First-principles data

Q: What does PBEsol give for rhombohedral Al3TcTh2 (R-3m)?
A: The resistivity at 300 K of a square wire 8 nm wide is 56.6 μΩ cm.

Task: estimate the r2SCAN with independent particles and HSE06's gap, at 589 nm result for monoclinic SrLiB3S6 (Cc).
Answer: birefringence at 589 nm, if that lies below the direct gap 0.421 and refractive index at 589 nm, if that lies below the direct gap 2.16

Task: estimate the r2SCAN+rVV10 result for tetragonal SnHg2Cl4 (I4/m).
Answer: volume 28.4 Å³/atom

Q: What does r²SCAN give for orthorhombic InCuBaS3 (Cmcm)?
A: The calculated Kane energy of the transition across the least direct gap is 0.24 eV.

Task: estimate the r2SCAN+rVV10 result for cubic CrCs2Cl6 (Fm-3m).
Answer: formation energy -1.83 eV/atom

Q: What does r2SCAN's bands fitted to HSE06's (with spin-orbit coupling) give for cubic Th3P4 (I-43d)?
A: The band gap of the bands used, in HSE06 with spin-orbit coupling is 0.51 eV.

Q: What does r²SCAN give for tetragonal PbTiO3 (P4mm)?
A: The electron effective mass is 1.12 m_e.

Task: estimate the r²SCAN result for cubic PbPd3 (Pm-3m).
Answer: spin polarisation of the current, negative for the minority spin 0.0 %, lowest plasma frequency of any direction 1.79 eV, highest plasma frequency of any direction 1.79 eV, resistivity times mean free path 62.0 10⁻¹⁶ Ω m², resistivity times mean free path, along the best axis 62.0 10⁻¹⁶ Ω m² and resistivity times mean free path, along the worst axis 62.0 10⁻¹⁶ Ω m²

Q: What does PBEsol give for cubic NbO (Pm-3m)?
A: The rise of pressure for each kelvin at fixed volume and 300 K by PBEsol is 4.06 MPa/K and the absolute value of the mean linear thermal expansion at 300 K by PBEsol is 5.2 10⁻⁶/K.

Q: What does r2SCAN+D4 give for BiO(IO3) (P21/c)?
A: The shear modulus is 34.9 GPa and the Young's modulus is 88.5 GPa.

Task: estimate the r2SCAN+rVV10 result for hexagonal Hg3Sr (P63/mmc).
Answer: magnetic moment 0.00 μB/atom

Task: estimate the HSE06 result for tetragonal VCu3O4 (I-42m).
Answer: calculated band gap 1.82 eV
In experiments on VCu3O4 (I-42m), the optical gap is 1.17 eV (roughly, at an unstated temperature, by diffuse reflectance, on a powder).